With LDA, we obtain for a (11-20)-oriented surface of rhombohedral Bi [R-3m] (6.8 Å slab) an E_vac − E_VBM of 4.52 eV.

Calculations on Be4CuZn [F-43m] with PBEsol yield a formation enthalpy of -0.09 eV/atom.

Calculations on a 2D slab of α-GeSe [Pnma] (layer count 1) with HSE06@PBE yield a CBM depth below vacuum of 3.14 eV. Measurements on GeSe (Pnma) find an electron affinity of 4.27 eV (ionisation energy less the band gap).

With PBE+D3(BJ), we obtain for NbSnS4 [P3m1] a DOS within ~0.4 eV of EF of 0.316 states/eV per atom.

With PBEsol+D3(BJ), we obtain for a 2D slab of ordered GaSe0.5S0.5 [R3m] (layer count 1) a theoretical band gap Eg of 2.03 eV.

With PET-OMat-S (machine-learned potential), we obtain for the (010) surface of In3GaN4 [Cm] (7.0 Å film) a specific surface energy of 1.24 J/m^2.

Calculations on the (010) surface of TaWMo2 [Cmm2] (9.1 Å film) with PBE yield a specific surface energy of 2.82 J/m^2.

With PBEsol, we obtain for the (0001) surface of Sc2O3 [R-3c] (4.7 Å film) a specific surface energy of 1.57 J/m^2.